Simulation summary

Na3ScO2(N3)2 (R-3m, #166) by DFT (r2SCAN) => formation energy -1.1 eV per atom
CsAuO2 (Cmcm) by HSE06 with spin-orbit coupling => excess of the least direct gap over the band gap by HSE06 with spin-orbit coupling 0.35 eV, narrowing of HSE06's band gap by spin-orbit coupling -0.04 eV
NiMnF4 (C2/c, #15) by r2SCAN+U => calculated least direct gap 3.14 eV
Ti3Mo2C5 (R-3m) by DFT (PBE) => bulk modulus 288 GPa
Cu5As2 (Ibam, #72) by DFT (r2SCAN) => calculated band gap 0.0 eV
BeB2S4 (I-4, #82) by hybrid DFT (HSE06) => calculated least direct gap 3.30 eV
3R-WSe2 by r2SCAN+D4 => formation energy -0.6 eV per atom; vs expt.: WSe2 (P63/mmc): formation enthalpy -185.3 kJ/mol (298 K)
MnO (P63/mmc, #194), transition: Néel by r2SCAN+U fit to orders => Curie-Weiss temperature by the fit to orders -572 K, magnon bandwidth by the fit to orders 38 meV; vs expt.: MnO (fcc, Fm-3m): Curie-Weiss temperature -610 K
K3ReO4 (I-42m, #121) by r2SCAN+rVV10 => density 4.25 g/cm³, energy above competing phases 15 meV/atom, cohesive energy 4.63 eV/atom
NiO (P63/mmc, #194), transition: Néel by r2SCAN+U fit to orders, mean field => mean-field Néel temperature by the fit to orders 419 K
TiW3Ni2B4 (Pmm2, #25) by DFT (r2SCAN) => calculated band gap 0.0 eV
BaCd2 (P63/mmc, #194) by DFT (r2SCAN) => density 6.68 g/cm³, energy above competing phases 33 meV/atom, cohesive energy 1.74 eV/atom, states at Fermi level 0.73 per eV per atom
Ni3UO6 (I4/mmm) by r2SCAN+U => volume 11 Å³ per atom
KMgInAs2 (P2/m, #10) by HSEsol => volume 27 Å³ per atom
Sr2AuH6 (I4/mmm, #139) by DFT (PBEsol) => magnetic moment 0.0 μB per atom
monoclinic BiScO3 by DFT (r2SCAN) => formation energy -2.5 eV per atom